DFT results

| Crystal | Symmetry | System | Theory | Mean atomic volume [Å3/atom] | expt. |
|---|---|---|---|---|---|
| ordered CuIn$_{0.5}$Al$_{0.5}$S$_{2}$ | I$\bar{4}$2m | - | HSE12s | 20.0 | - |
| scheelite-type scandium orthovanadate | - | - | PET-OMAD-S (machine-learned potential) | 10.3 | ScVO4 (I41/amd): volume = 11.72 Å³/atom (diffraction) |
| CuF$_{3}$ (copper trifluoride) | R$\bar{3}$c | (10$\bar{1}$0)-plane biaxial strain: -1.2% | WC | 10.9 | - |
| Y$_{2}$CuIn | Fm$\bar{3}$m | - | MS-PBEl | 24.3 | - |
| Cd4Zn3S5Te2 | R3m | at 4.5 GPa | WC | 22.9 | - |
| ordered Cd$_{0.5}$Zn$_{0.5}$Te | P$\bar{4}$m2 | - | vdW-DF-C09 | 31.7 | - |
| BaCd2Ge2 | I4/mmm | - | PBEsol | 24.3 | volume = 25.03 Å³/atom (298 K, diffraction) |
| GaAl$_{4}$N$_{2}$As$_{3}$ | I$\bar{4}$m2 | - | PBEsol | 16.8 | - |
| InPO$_{4}$ (indium(III) phosphate) | I4$_{1}$/amd | - | PET-OMAD-S (machine-learned potential) | 11.1 | InPO4 (Cmcm): volume = 11.75 Å³/atom (diffraction) |
| MgHg$_{2}$Te$_{3}$ | Imm2 | at p = 4 GPa | OFR2 | 31.4 | - |
| SrSbH | R3m | - | WC | 25.2 | - |
| Rb$_{2}$MnI$_{4}$ | I4/mmm | (001)-plane biaxial strain: -2.25% | r²SCAN | 42.2 | - |